First-principles data

PBEsol predicts that PdNiGeSi(110) (Pmm2) (4.6 Å thick) has a mean NN distance of 2.417 Å, a z$_{max}$ − z$_{min}$ of the slab's atomic positions of 2.594 Å and a minimum interatomic distance of 2.365 Å.

HSE03 gives the (11-20) surface of Pb2SeTe (R-3m) (4.4 Å film) a theoretical lowest direct bandgap of 1.739 eV. In experiments on bulk PbSe0.5Te0.5 (alloy, Fm-3m), the band gap is 0.3 eV (300 K, optical gap).